CuGeSiP$_3$ (Cm), -1.5% isotropic strain within the (100) plane | r²SCAN | unit-cell edge length a 6.545 Å | cell length b 11.04 Å | c lattice constant 6.363 Å | volumetric mass density 3.935 g/cm³ | mean NN distance 2.228 Å | shortest Ge–neighbor distance in the first coordination shell 2.257 Å
IrAg2CuAl4 (P3m1) | r²SCAN | unit-cell edge length a 4.225 Å | c lattice constant 8.124 Å | volumetric mass density 7.661 g/cm³ | mean NN distance 2.548 Å
rock-salt SrO (Fm-3m) | r²SCAN | unit-cell edge length a 5.170 Å | volumetric mass density 4.982 g/cm³ | mean NN distance 2.585 Å [experimental value: a = 5.16 Å (cubic), density = 4.99 g/cm³ (cubic, single crystal, 300 K)]
MnCo$_2$Al$_4$ (R$\bar{3}$m) | GGA-PBEsol | unit-cell edge length a 4.052 Å | c lattice constant 19.28 Å | volumetric mass density 5.102 g/cm³ | mean NN distance 2.416 Å
C$_{16}$H$_{15}$ (P$\bar{1}$), pressure: 2 GPa | r²SCAN+D3(BJ) | unit-cell edge length a 8.124 Å | cell length b 7.581 Å | c lattice constant 8.579 Å | volumetric mass density 1.447 g/cm³ | mean NN distance 1.156 Å | shortest C–neighbor distance in the first coordination shell 1.080 Å [experimental value: C16H15 (P-1): a = 8.157, b = 8.816, c = 9.173 Å (single crystal, 100 K, single-crystal X-ray diffraction, on the paper's own axes)]
VPt4Se8Te2 (P3m1) | rVV10 | unit-cell edge length a 3.837 Å | c lattice constant 26.87 Å | volumetric mass density 8.328 g/cm³ | mean NN distance 2.597 Å
layered LiNiO$_2$ (R$\bar{3}$m), pressure: 8 GPa | r²SCAN | unit-cell edge length a 2.819 Å | c lattice constant 13.73 Å | volumetric mass density 5.146 g/cm³ | mean NN distance 1.963 Å | shortest O–neighbor distance in the first coordination shell 1.935 Å | longest center-to-vertex distance in the O coordination polyhedron 2.047 Å [experimental value: LiNiO2 (R-3m) at ambient pressure: density = 4.8 g/cm³; LiNiO2 (layered, hexagonal, R-3m) at ambient pressure: a = 2.88, c = 14.18 Å]
Mo$_6$Co$_7$ μ phase | GGA-PBEsol | unit-cell edge length a 4.688 Å | c lattice constant 25.13 Å | volumetric mass density 10.29 g/cm³ | mean NN distance 2.446 Å | shortest Co–neighbor distance in the first coordination shell 2.340 Å | longest center-to-vertex distance in the Co coordination polyhedron 2.829 Å [experimental value: a = 4.762, c = 25.61 Å (μ)]
Ti$_2$NbVSi$_4$ (Pmmm), -4.5% isotropic strain within the (010) plane | r²SCAN | unit-cell edge length a 3.359 Å | cell length b 4.559 Å | c lattice constant 7.129 Å | volumetric mass density 5.354 g/cm³ | mean NN distance 2.428 Å | shortest Si–neighbor distance in the first coordination shell 2.405 Å
Co5GaC2 (Immm), +1% biaxial strain in the (001) plane | GGA-PBEsol | unit-cell edge length a 2.848 Å | cell length b 5.001 Å | c lattice constant 10.57 Å | volumetric mass density 8.571 g/cm³ | mean NN distance 2.016 Å | shortest C–neighbor distance in the first coordination shell 1.919 Å
C$_4$H$_4$Cl$_2$HgN$_2$O (P2$_1$/c), pressure: 4.5 GPa | HSE06+D3 | unit-cell edge length a 9.786 Å | cell length b 4.017 Å | c lattice constant 16.10 Å | volumetric mass density 3.858 g/cm³ | mean NN distance 1.383 Å | shortest C–neighbor distance in the first coordination shell 1.074 Å
Ta$_2$WB$_6$ (R$\bar{3}$m), uniaxial strain ∥ [11$\bar{2}$0]: +2% | r²SCAN | unit-cell edge length a 5.322 Å | c lattice constant 9.935 Å | volumetric mass density 12.35 g/cm³ | mean NN distance 1.969 Å | shortest W–neighbor distance in the first coordination shell 2.421 Å | longest center-to-vertex distance in the W coordination polyhedron 2.442 Å
NbAs (I4$_1$md), uniaxial strain ∥ [110]: -1.5% | r²SCAN | unit-cell edge length a 3.429 Å | c lattice constant 11.88 Å | volumetric mass density 7.980 g/cm³ | mean NN distance 2.602 Å | shortest As–neighbor distance in the first coordination shell 2.602 Å | longest center-to-vertex distance in the As coordination polyhedron 2.634 Å [experimental value: unstrained NbAs (tetragonal NbAs-type, I41md): a = 3.452, c = 11.673 Å (300 K, powder XRD); unstrained NbAs (tetragonal, I41md): density = 7.93 g/cm³]
In$_5$AlP$_4$Sb$_2$ (Cm), uniaxial strain ∥ [010]: -1% | r²SCAN | unit-cell edge length a 22.27 Å | cell length b 4.242 Å | c lattice constant 7.429 Å | volumetric mass density 4.851 g/cm³ | mean NN distance 2.543 Å | shortest Sb–neighbor distance in the first coordination shell 2.632 Å
TiFeNiAl (F-43m) | GGA-PBEsol | unit-cell edge length a 5.783 Å | volumetric mass density 6.506 g/cm³ | mean NN distance 2.504 Å
Cu$_4$Hg$_2$SnGeS$_8$ (Amm2) | GGA-PBEsol | unit-cell edge length a 7.787 Å | cell length b 7.784 Å | c lattice constant 10.67 Å | volumetric mass density 5.666 g/cm³ | mean NN distance 2.320 Å
Sc$_3$Mn$_2$PtGe$_3$ (Amm2), ferromagnetically ordered | r²SCAN | unit-cell edge length a 3.989 Å | cell length b 11.75 Å | c lattice constant 6.650 Å | volumetric mass density 7.010 g/cm³ | mean NN distance 2.651 Å
Sc$_2$VPO$_8$ (I$\bar{4}$m2), pressure: 3 GPa | HSE06 | unit-cell edge length a 6.660 Å | c lattice constant 5.920 Å | volumetric mass density 3.792 g/cm³ | mean NN distance 1.698 Å | shortest V–neighbor distance in the first coordination shell 1.684 Å | longest center-to-vertex distance in the V coordination polyhedron 1.684 Å
Ta$_5$Mn$_4$Ni (P4/mmm), +2% isotropic strain within the (001) plane | r²SCAN | unit-cell edge length a 3.112 Å | c lattice constant 14.95 Å | volumetric mass density 13.57 g/cm³ | mean NN distance 2.653 Å | shortest Ta–neighbor distance in the first coordination shell 2.637 Å | longest center-to-vertex distance in the Ta coordination polyhedron 2.677 Å
hexachlorobenzene (C$_6$Cl$_6$), -0.5% isotropic strain within the (100) plane | HSE06+D3 | unit-cell edge length a 8.238 Å | cell length b 3.922 Å | c lattice constant 16.63 Å | volumetric mass density 1.974 g/cm³ | mean NN distance 1.547 Å | shortest C–neighbor distance in the first coordination shell 1.397 Å
InNbP2O8 (C2/m), at 9 GPa | HSE06 | unit-cell edge length a 7.893 Å | cell length b 5.188 Å | c lattice constant 7.515 Å | volumetric mass density 4.329 g/cm³ | mean NN distance 1.647 Å | shortest O–neighbor distance in the first coordination shell 1.465 Å
Mg$_3$Ni$_2$PdGa$_3$ (P$\bar{6}$) | r²SCAN | unit-cell edge length a 7.177 Å | c lattice constant 3.013 Å | volumetric mass density 6.249 g/cm³ | mean NN distance 2.581 Å | shortest Ga–neighbor distance in the first coordination shell 2.507 Å | longest center-to-vertex distance in the Ga coordination polyhedron 3.013 Å
Ga$_4$PAsSb$_2$ (Amm2) | HSE06 | unit-cell edge length a 4.135 Å | cell length b 8.271 Å | c lattice constant 11.73 Å | volumetric mass density 5.201 g/cm³ | mean NN distance 2.485 Å | shortest Ga–neighbor distance in the first coordination shell 2.426 Å
Bi$_2$Sn$_3$Sb$_6$ (R3m) | r²SCAN | unit-cell edge length a 4.412 Å | c lattice constant 60.69 Å | volumetric mass density 7.327 g/cm³ | mean NN distance 3.011 Å | shortest Bi–neighbor distance in the first coordination shell 3.026 Å | longest center-to-vertex distance in the Bi coordination polyhedron 3.428 Å